Calculated properties

compound & symmetry & system & theory & remark & result & experiment \\
\hline
Al2TeSe2 & P1 & - & HSE06 & - & volume 27.8 Å³ per atom & - \\
ordered Sc₀.₆In₀.₂Ga₀.₂N & No. 44 & (001) plane strained biaxially by -4.5% & mBJ & - & theoretical band gap 1.60 eV & - \\
CH₆F₆N₃As & No. 166 & at p = 1.5 GPa & rVV10 & without LO-TO splitting & highest zone-center phonon 3578 cm⁻¹ & - \\
Zr2TaVGe2 & Immm & - & MACE-MPA-0 (machine-learned potential) & - & lowest optical phonon at the zone centre (negative if imaginary) 103.6 cm⁻¹ & - \\
ScBiH2ClI3 & P3m1 & - & r2SCAN+D3(BJ) & - & hole mass (harmonic mean over directions) 0.176 m_e & - \\
C₄Ta₃Ti₃ & No. 156 & - & HSE06 & - & formation energy -0.68 eV per atom & - \\
Al₃NiPt₂ & No. 115 & at p = 16 GPa & PBEsol & - & volume 15.0 Å³ per atom & - \\
La6C2BiSb & Fm-3m & - & PBEsol & - & Poisson's ratio (Hill average) 0.251; longitudinal speed of sound in a polycrystal 4.080 km/s; transverse speed of sound in a polycrystal 2.353 km/s; elastic Debye temperature 259.1 K & - \\
BaBrO₆Rh & No. 149 & - & PBEsol & - & elastic constant C44 36.91 GPa; Poisson's ratio (Hill average) 0.311; longitudinal speed of sound in a polycrystal 5.348 km/s; transverse speed of sound in a polycrystal 2.800 km/s; elastic Debye temperature 380.6 K & - \\
ClFH₈P₂ & No. 216 & - & PBEsol & - & electron effective mass 0.74 electron masses & - \\
ZnGeO3 & Amm2 & - & SOGGA & - & theoretical band gap 1.34 eV & - \\
O₆Pb₂RuTa & No. 123 & at p = 15 GPa & LDA & doubtful: the smearing may have much effect on the result & magnetic moment 0.00 μB per atom & - \\
CoNb₆Pt & No. 200 & - & r2SCAN & - & magnetic moment 0.12 μB per atom & - \\
CO₂ & No. 136 & at p = 0.5 GPa & PET-MAD-S 1.6+D3(BJ) (machine-learned potential) & - & volume 13.5 Å³ per atom & CO2 (Pa-3) at ambient pressure: volume 14.82 Å³/atom (150 K, diffraction) \\
BaMnO₆Os & No. 149 & - & r2SCAN & - & volume 14.4 Å³ per atom & - \\
Ag₂Au₅ & No. 166 & - & PET-OMat-S (machine-learned potential) & - & lowest optical phonon at the zone centre (negative if imaginary) 18.74 cm⁻¹ & - \\